Calculated properties

Task: estimate the PBEsol result for NiAg2Al (F-43m) (remark: without LO-TO splitting).
Answer: highest optical phonon frequency at Γ 233 1/cm

Q: What does PBEsol give for HfWSi (P3m1) (remark: doubtful)?
A: The phonon-limited basal-plane resistivity at 300 K is 58.10 μΩ cm, the phonon resistivity ρph parallel to c at T = 300 K is 116.6 μΩ cm, the total EPC strength λ is 0.712 and the electronic mean free path ℓ at 300 K is 3.397 nm.

Task: estimate the PBEsol result for ordered Ga0.25Al0.75N (P-4m2) (+1% uniaxial strain along [001]).
Answer: cell length a 3.109 Å, lattice parameter c 8.883 Å, ρ_calc 3.998 g cm⁻³, nearest-neighbor distance averaged over all atoms 1.903 Å, shortest center-to-vertex distance in the Al coordination polyhedron 1.894 Å and longest Al bond length in the first coordination shell 1.902 Å

Task: estimate the PBE+D3(BJ) result for 2H-SnS2 (P-3m1) (-1% biaxial strain in the (0001) plane).
Answer: strain perpendicular to the (0001) plane 0.889 %

Q: What does PBE give for wurtzite BeO?
A: The Voigt–Reuss–Hill shear modulus is 153.5 GPa, the aggregate Young's modulus Y (VRH) is 370.7 GPa, the C11 is 429.1 GPa, the C12 is 119.1 GPa and the C13 is 84.47 GPa.
Experiment gives it a shear modulus of 167 GPa (wurtzite), a Young's modulus of 350 GPa (ceramic, 99.5% pure), a C11 of 470 GPa (bromellite, 298 K), a C12 of 126.5 GPa (wurtzite, 298 K, ultrasonic) and a C13 of 88.5 GPa (hexagonal).

Q: What does HSE06@PBE give for C (Fd-3m) (at 15 GPa)?
A: The calculated smallest direct gap is 7.052 eV.
Experiment gives C (Fd-3m) at ambient pressure a smallest direct gap of 7.3 eV (ultraviolet reflectance with Kramers-Kronig analysis).

Q: What does rigid-ion Morse (force field) give for rhombohedral BaTiO3 (R3m) (+3% uniaxial strain along [0001]) (remark: doubtful)?
A: The cell volume per atom is 13 Å3/atom.
In the lab, unstrained BaTiO3 (R3m) shows a volume of 12.83 Å³/atom (diffraction).

Task: estimate the LDA result for TiRhIrAl (P4mm) (on the lattice of TiRhCoAl).
Answer: calculated bandgap 0.0 eV